DFT results

- Al1 Fe1 Ni1 Ta1 (No. 216): DFT (r2SCAN) density of states N(E) averaged over approximately E$_{F}$ ± 0.2 eV 0.228 states/eV per atom, mean Fermi speed 2.997 10⁵ m/s, spin polarization ratio near the Fermi energy 69.63 %, largest local spin magnetic moment μ$_{spin}$ 1.419 μ_B
- Al2 Ir6 Zn3 Zr1 (No. 71), -1.5% biaxial strain in the (100) plane: DFT-PBEsol cell volume per atom 13.8 Å3/atom
- B2 C8 Hg1 N8 (No. 164): DFT (LDA) m$_{e}$* 1.58 m_e
- As1 Bi1 Rh2 Ti2 (No. 115): HSEsol cell volume per atom 17.7 Å3/atom
- Cd1 In2 Te4 (No. 87): hybrid DFT (HSE06) (remark: without LO-TO splitting) maximum zone-center phonon frequency (no LO-TO splitting) 189 1/cm [experiment: Cd1 In2 Te4 (I-42m): highest zone-centre phonon = 169 cm⁻¹ (infrared reflectivity)]
- cubic CaSiO$_{3}$ perovskite, +2% uniaxial strain along [001], other dimensions held: MACE-MPA-0+D3(BJ) (machine-learned potential) (remark: without LO-TO splitting) maximum zone-center phonon frequency (no LO-TO splitting) 727 1/cm
- Ge1 Mg2 N4 Sn1 (No. 7): hybrid DFT (HSE06) (remark: doubtful: it includes the strain energy of another functional's geometry) mixing energy relative to MgGeN$_{2}$ and MgSnN$_{2}$ in the Pna21 structure 5.757 meV/atom
- Cu1 Nb1 (No. 123): AM05 density of states N(E) averaged over approximately E$_{F}$ ± 0.2 eV 0.887 states/eV per atom, mean Fermi speed 5.020 10⁵ m/s, isotropically averaged Drude plasma energy 7.509 eV, unscreened plasma energy in the basal plane 8.353 eV, bare c-axis plasma frequency ω$_{p}$,c 5.441 eV, (ρλ)_avg over directions 5.680 10⁻¹⁶ Ω m²
- Bi1 F5 N2 (No. 71): rVV10 (remark: doubtful: the differences between the cells may be largely numerical noise or rounding; without LO-TO splitting) maximum zone-center phonon frequency (no LO-TO splitting) 2323 1/cm
- Al1 Ga3 P3 Sb1 (No. 160): GFN1-xTB (tight binding) C$_{44}$ 18.40 GPa, Poisson's ratio ν$_{H}$ in the Hill approximation 0.356, empirically estimated Vickers hardness 3.188 GPa, longitudinal sound velocity v$_{l}$ (polycrystalline) 4.862 km s⁻¹, polycrystalline shear wave velocity 2.299 km s⁻¹, θ$_{D}$ from the mean sound velocity 269.2 K
- Ge1 Si3 (No. 10), -1% biaxial strain in the (010) plane: DFT (r2SCAN) strain energy per atom 2.819 meV/atom, average in-plane stress (tensile positive) -2.200 GPa
- K4Ca2Cd2Bi3Sb (Fmm2): hybrid DFT (HSE06) ΔH$_{f}$ -0.67 eV atom⁻¹